Computed values

CrAu2MgF7 in Imma, no. 74 by PBE+U => formation energy -2.33 eV/atom
tetragonal Ruddlesden-Popper Sr3Hf2O7 in I4/mmm, +1.6% biaxial strain in the (001) plane by r²SCAN => volume 15.0 Å³/atom
wurtzite ZnTe in P6_3mc, no. 186 by PBE => density 5.472 g/cm³, mean distance to the nearest neighbour 2.668 Å, lattice constant a 4.348 Å, lattice constant c 7.154 Å, mean distance from the Te site to its 4 nearest neighbours 2.669 Å; vs experiment: a = 4.31, c = 7.09 Å (wurtzite, 298 K); ZnTe (F-43m): density = 5.6 g/cm³
TiN by PBEsol => volume 9.3 Å³/atom; vs experiment: volume = 9.49 Å³/atom (diffraction)
CuAu-ordered InGaP2 in P-4m2 by PBEsol => lowest optical phonon at the zone centre (negative if imaginary) 78.37 cm⁻¹
BAlAsSb in R3m, no. 160 by HSE06@PBE => computed smallest direct gap 1.897 eV
Sc2InAlN4 in Cm by PBE => shortest distance from N to its first shell of neighbours 2.113 Å, longest distance from N to its first shell of neighbours 2.364 Å
Mo3NbSe2Te6 in Imm2, no. 44 by r2SCAN+rVV10 (remark: doubtful) => density of states within about 0.4 eV of the Fermi level 0.301 states/eV per atom
GaPO4 in I-4, no. 82 by PBE => bulk modulus 26 GPa
β-LiPb in Pm-3m by CHGNet 0.3.0 (machine-learned potential) => longitudinal speed of sound in a polycrystal 2.175 km/s, transverse speed of sound in a polycrystal 0.729 km/s, elastic Debye temperature 87.42 K
W2CdMgO8 in P2, no. 3, +2.4% [001] uniaxial strain by r²SCAN (remark: doubtful) => mean electron effective mass 2.88 m_e
W2NbS6, nanosheet, +1.2% uniaxial strain along the shortest lattice vector by PBE => work function 5.84 eV
Pt2Ni4Si3 in Amm2, no. 38, uniaxially strained by +1% along [010], zero transverse strain by PBE => mean distance to the nearest neighbour 2.345 Å, shortest distance from Pt to its first shell of neighbours 2.355 Å, longest distance from Pt to its first shell of neighbours 2.443 Å
Sn2CuPdAg4 in Pm, no. 6, +1.5% (001) biaxial strain, out-of-plane dimension fixed by r²SCAN => computed band gap 0.00 eV
MoW2Ta in P2/m, no. 10, biaxially strained by +1.5% in the (001) plane by PBEsol => computed band gap 0.00 eV
Nb3TaAsP3 in Pmm2, no. 25, -1.5% [100] uniaxial strain by PBEsol => longest distance from Ta to its first shell of neighbours 2.532 Å, mean transverse strain 0.496 %
spinel V2MgO4 in Fd-3m, no. 227 by PBEsol (remark: not the ground state) => volume 10.4 Å³/atom; vs experiment: volume = 10.66 Å³/atom (diffraction)
Al2SeS in R3m, no. 160 by PBE0@PBE => computed band gap 2.63 eV
PbGeSTe in Pmmn, no. 59 by PBE => volume 27.3 Å³/atom
CoRhFe2 in Cmcm, no. 63 by PBE => volume 12.6 Å³/atom
Zn3MgO4 in P3m1, no. 156, +1% (0001) biaxial strain, out-of-plane dimension fixed by PBE (remark: doubtful) => static dielectric constant 9.6
Zn5MgO6 in Cm, no. 8 by MACE-MPA-0+D3(BJ) (machine-learned potential) => volume 12.1 Å³/atom
Sn3GeSi2N8 in Pm, no. 6, biaxially strained by -0.75% in the (100) plane by r²SCAN => mean electron effective mass 0.27 m_e
B1 ScSb, -2% [001] uniaxial strain by LDA => volume 23.4 Å³/atom; vs experiment: unstrained ScSb (Fm-3m): volume = 25.05 Å³/atom (diffraction)
Al7RhTi4 in Pmmm, no. 47 by PBE => formation energy -0.48 eV/atom
LaAsO3 in P2_1/m, no. 11 by LDA (remark: doubtful: it includes the strain energy of another functional's geometry) => formation energy -2.71 eV/atom
Sn2Cu3Ag3 in Pm, no. 6, biaxially strained by +2% in the (100) plane by PBE => density of states within about 0.2 eV of the Fermi level 0.286 states/eV per atom, energy relative to the unstrained cell 3.245 meV/atom, mean in-plane stress, positive in tension 1.593 GPa
NbV3O8 in Cmmm, +3.38% shear strain between [001] and [010] by PBEsol => net magnetic moment 0.33 μB/atom
PbCl2-type BaI2 by PBE => lattice constant a 8.971 Å, lattice constant b 5.429 Å, lattice constant c 10.84 Å, density 4.921 g/cm³, mean distance to the nearest neighbour 3.543 Å, shortest distance from Ba to its first shell of neighbours 3.526 Å; vs experiment: a = 8.922, b = 5.304, c = 10.695 Å (diffraction, on the paper's own axes), density = 5.15 g/cm³ (C23)
Cu5CdO6 in Cm, no. 8 by PBEsol => net magnetic moment 0.07 μB/atom
Nb2AlLaO8 in C2, no. 5 by PBEsol => mean electron effective mass 2.49 m_e
Sn2ZnNi in P-3m1, no. 164 by PBEsol => lattice constant a 4.164 Å, lattice constant c 4.978 Å, density 8.031 g/cm³, mean distance to the nearest neighbour 2.554 Å, shortest distance from Ni to its first shell of neighbours 2.489 Å, longest distance from Ni to its first shell of neighbours 2.620 Å